First-principles data

formula	symmetry	case	theory	result	experimental value
Mg2C3	C2/m	Mg-site Li, 1 in 24	r2SCAN	unit-cell edge length a 4.712 Å; b-axis length 4.683 Å; c lattice constant 5.096 Å; average of the 6 shortest interatomic distances from the doping site 2.393 Å; relative change in volume per atom 0.250 %	-
La8CuSn2	P-1	-	r2SCAN	unit-cell edge length a 5.287 Å; b-axis length 6.977 Å; c lattice constant 10.44 Å	-
CsCu5Se3	Pmma	-	r2SCAN	unit-cell edge length a 10.07 Å; b-axis length 4.044 Å; c lattice constant 9.114 Å; density 6.154 g cm⁻³; mean nearest-neighbour distance 2.532 Å; min. internuclear distance 2.360 Å	a = 9.991, b = 4.098, c = 9.007 Å (300 K, diffraction, on the paper's own axes)
Mg8Ag6Sn	-	(10-11) thin film, about 13 Å thick (on the ordered crystal's own axes)	PBEsol	unit-cell edge length a 7.256 Å; b-axis length 7.256 Å; mean nearest-neighbour distance 2.744 Å; thickness d from the bottommost to the topmost atom 11.15 Å	-